{"formula": "CaPbSn2Se6", "sg": "P4/mmm", "xc": "LDA", "DOS within ~0.2 eV of E_F [states/eV per atom]": 0.435}
{"formula": "body-centered cubic Mo", "case": "at p = 6 GPa", "xc": "PBEsol", "mean atomic volume [Å^3/atom]": 15.1, "experimental value": "Mo (Im-3m) at ambient pressure: volume 15.58 Å³/atom (diffraction)"}
{"formula": "B19 TiPd", "xc": "PET-MAD-S 1.6 (machine-learned potential)", "lowest ω_opt(Γ) (< 0 if imaginary) [cm^-1]": 86.49}
{"formula": "MnFe2O4", "sg": "Fd-3m", "xc": "PBE", "theoretical band gap E_g [eV]": 0.00, "experimental value": "MnFe2O4 (Fd-3m): band gap 1.5 eV (nanostructure, 6 nm, diffuse reflectance)"}
{"formula": "LiNbS3", "sg": "R3c", "case": "-4.5% biaxial strain in the (0001) plane", "xc": "PBE", "hole eff. mass (directional harmonic avg.) [m₀]": 0.589, "total energy per atom referenced to zero strain [meV atom⁻¹]": 23.11, "mean in-plane stress (negative in compression) [GPa]": -4.364}
{"formula": "Mg2AgSn2", "sg": "I4_1/amd", "case": "lattice fixed to that of Li2AgSn2", "xc": "PBE", "DOS within ~0.2 eV of E_F [states/eV per atom]": 0.391}
{"formula": "B4N3As", "sg": "P-6m2", "case": "lattice fixed to that of B4N3P", "xc": "PBE0", "theoretical band gap E_g [eV]": 1.21}
{"formula": "HfSiSe", "sg": "P4/nmm", "case": "biaxially strained by +2% in the (001) plane", "xc": "PBE", "mean atomic volume [Å^3/atom]": 18.6, "experimental value": "unstrained HfSiSe (P4/nmm): volume 18.27 Å³/atom (diffraction)"}
{"formula": "ZrSiC2", "sg": "P63mc", "xc": "PBEsol", "CBM effective mass [m₀]": 0.46}
{"formula": "AgAlSeS", "sg": "I2_12_12_1", "case": "biaxially strained by -1% in the (001) plane", "xc": "HSE06", "theoretical minimum vertical band gap [eV]": 2.715}
{"formula": "NbCo2", "sg": "Fd-3m", "case": "on the lattice of NbRu2", "xc": "PBE", "magnetization M [Bohr magnetons per atom]": 0.93}
{"formula": "ScCu2InO4", "sg": "C2/m", "xc": "mBJ", "theoretical band gap E_g [eV]": 1.48}
{"formula": "PtGe", "sg": "Pnma", "case": "on the lattice of NiGe", "xc": "PET-OMat-S (machine-learned potential)", "remark": "without LO-TO splitting", "highest-frequency Γ mode without LO–TO splitting [cm^-1]": 323}
{"formula": "TaWSi4", "sg": "C2/m", "case": "+3% uniaxial strain along [100]", "xc": "BLYP", "DOS within ~0.2 eV of E_F [states/eV per atom]": 0.256}
{"formula": "rock-salt ZrN", "xc": "r2SCAN", "mean atomic volume [Å^3/atom]": 12.1, "experimental value": "volume 11.99 Å³/atom (diffraction)"}
{"formula": "Nb2W2C3N", "sg": "Fmm2", "xc": "PW91", "remark": "doubtful: it includes the strain energy of another functional's geometry", "heat of formation [eV per atom]": -0.39}
{"formula": "Ga2AlSb3", "sg": "Cc", "xc": "r2SCAN", "heat of formation [eV per atom]": -0.24}
{"formula": "Ta2WMo3C6", "sg": "Cm", "case": "[001] axis strained uniaxially by +4.5%", "xc": "PBE", "mean atomic volume [Å^3/atom]": 11.0}
{"formula": "Hf2ZrTiO8", "sg": "Pmm2", "xc": "WC", "theoretical band gap E_g [eV]": 2.74}
{"formula": "w-BN", "sg": "P63mc", "case": "+1.6% biaxial strain in the (11-20) plane", "xc": "GW (G0W0@PBE)", "theoretical minimum vertical band gap [eV]": 10.03, "experimental value": "BN (hexagonal (h-BN), P63/mmc): smallest direct gap 6.4 eV (film, 300 K, photocurrent spectroscopy)"}
{"formula": "BaSrHf2O6", "sg": "P4/mmm", "xc": "RPBE", "CBM effective mass [m₀]": 0.48}
{"formula": "GeSi2N4", "sg": "R3m", "case": "at p = 2.5 GPa", "xc": "CHGNet 0.3.0 (machine-learned potential)", "mean atomic volume [Å^3/atom]": 9.0}
{"formula": "WGeO4", "sg": "Pnna", "case": "+1% biaxial strain in the (010) plane, other dimensions held", "xc": "PBE", "total energy per atom referenced to zero strain [meV atom⁻¹]": 1.025, "mean in-plane stress (negative in compression) [GPa]": 1.573}
{"formula": "In4Ga2N3As3", "sg": "Cm", "xc": "PET-OMAD-S (machine-learned potential)", "mean atomic volume [Å^3/atom]": 19.5}